Simulation summary

orthorhombic germanium monosulfide (Pnma, No. 62), Sn replacing Ge, 1 in 16 | TASK | calculated width of the largest electronic gap close to EF 1.736 eV | calculated HOMO-LUMO gap 1.736 eV [experimental value: undoped GeS (Pnma): band gap 1.8 eV (300 K)]
spinel ZnGa2O4 (Fd-3m) | vdW-DF3-opt1 | calculated width of the largest electronic gap close to EF 2.423 eV | calculated HOMO-LUMO gap 2.423 eV
InGaAl4As6 (Cm) | HSE06 | calculated width of the largest electronic gap close to EF 1.858 eV | calculated HOMO-LUMO gap 1.858 eV
zircon-type yttrium orthovanadate, Se replacing vanadium, 1 in 6 | HSE06 | calculated width of the largest electronic gap close to EF 2.653 eV | calculated HOMO-LUMO gap 1.191 eV | total spin moment per cell 1 μB | maximum spin magnetic moment on a single atom 0.178 μB [experimental value: undoped YVO4 (I41/amd): band gap 3.7 eV (phosphor host, Eu activated)]
Zn₂Cl₃Br (Pmm2, No. 25), Sb replacing Zn (next to 2 Br and 2 Cl), 1 in 8 | r2SCAN+D3(BJ) | calculated width of the largest electronic gap close to EF 1.458 eV | calculated HOMO-LUMO gap 1.458 eV
Cd₃Zn₂S₂Se₃ (R3m, No. 160) | B1WC | calculated width of the largest electronic gap close to EF 1.515 eV | calculated HOMO-LUMO gap 1.515 eV
K₂TiO₃ (potassium metatitanate) (Cmcm, No. 63) | B3LYP | calculated width of the largest electronic gap close to EF 5.489 eV | calculated HOMO-LUMO gap 5.489 eV
SrCaMnO₄ (I4mm, No. 107), neutral Ca on the Mn site, 28-atom cell | DD-r2SCANH | calculated width of the largest electronic gap close to EF 1.316 eV | calculated HOMO-LUMO gap 0.443 eV | total spin moment per cell 1 μB | maximum spin magnetic moment on a single atom 2.629 μB
MgCdZn₄S₆ (R3m, No. 160), neutral Zn on the Cd site, 48-atom cell | HSE06 | calculated width of the largest electronic gap close to EF 2.978 eV | calculated HOMO-LUMO gap 2.978 eV
Ge₂Si₅ (I4̄m2, No. 119), Sn replacing Ge (site 2 of 2), 25% Sn | evGW@r2SCAN | calculated width of the largest electronic gap close to EF 0.709 eV | calculated HOMO-LUMO gap 0.709 eV
Cd₄Zn₄S₃Se₅ (P3m1, No. 156) | HSE06 | calculated width of the largest electronic gap close to EF 1.776 eV | calculated HOMO-LUMO gap 1.776 eV
ScO₂ (scandium dioxide) (C2/m, No. 12), Lu replacing Sc, 1 in 8 | r2SCAN | calculated width of the largest electronic gap close to EF 3.936 eV | calculated HOMO-LUMO gap 3.936 eV
sillimanite (Al₂SiO₅), As replacing Al (6-fold site), 1 in 8 | r2SCAN+D4 | calculated width of the largest electronic gap close to EF 3.790 eV | calculated HOMO-LUMO gap 3.790 eV [experimental value: undoped Al2SiO5 (Pnma): band gap 9.1 eV (single crystal, XPS valence edge plus core-level electron energy loss onset)]
ReGe₅N₆O₃ (P1, No. 1), close pair | PBE0 | calculated width of the largest electronic gap close to EF 2.409 eV | calculated HOMO-LUMO gap 2.409 eV
roquesite (copper indium sulfide), As replacing In, 1 in 8 | r2SCAN0 | calculated width of the largest electronic gap close to EF 2.007 eV | calculated HOMO-LUMO gap 2.007 eV [experimental value: undoped CuInS2 (chalcopyrite, I-42d): band gap 1.53 eV]
Ga2TeS, neutral S vacancy in a sheet, 48-atom cell | HISS | calculated width of the largest electronic gap close to EF 1.371 eV | calculated HOMO-LUMO gap 1.371 eV
wurtzite cadmium telluride (P6₃mc, No. 186), Co replacing Cd, 1 in 18 | HSE06 (remark: doubtful: the step to a band edge, which was taken from another method's bands, may not hold here) | calculated width of the largest electronic gap close to EF 1.522 eV | calculated HOMO-LUMO gap 1.522 eV [experimental value: CdTe (wurtzite, P63mc): band gap 1.53 eV (nanostructure, micro-photoluminescence)]
NaYO₂ (sodium yttrium oxide) (C2/c, No. 15) | vdW-DF-C09 | calculated width of the largest electronic gap close to EF 4.370 eV | calculated HOMO-LUMO gap 4.370 eV
In7GaPAs7 (P1), Te substituting for As (site 5 of 7), 1 in 14 | HSE06 | calculated width of the largest electronic gap close to EF 0.402 eV | calculated HOMO-LUMO gap 0.000 eV
Si9C (I-4) | mBEEF | calculated width of the largest electronic gap close to EF 1.123 eV | calculated HOMO-LUMO gap 1.123 eV
Sc₂Te₃ (scandium(III) telluride) (P1̄, No. 2), neutral Cu interstitial defect, 30-atom cell | HSE06 | calculated width of the largest electronic gap close to EF 0.852 eV | calculated HOMO-LUMO gap 0.000 eV
Y₆RuI₁₀ (P1̄, No. 2), neutral Ar interstitial defect, 34-atom cell | r2SCAN50 (remark: doubtful) | calculated width of the largest electronic gap close to EF 2.663 eV
CaAlSiN₃ (CASN) (P2₁, No. 4), neutral O interstitial defect, 36-atom cell | evGW0@PBEsol | calculated width of the largest electronic gap close to EF 5.684 eV | calculated HOMO-LUMO gap 5.684 eV [experimental value: undoped CaAlSiN3 (Cmc21): optical gap 5.3 eV (powder, absorption edge, approximate, diffuse reflection)]
Ba₃ZrTi₂O₉ (Amm2, No. 38) | PBEsol | calculated width of the largest electronic gap close to EF 2.609 eV | calculated HOMO-LUMO gap 2.609 eV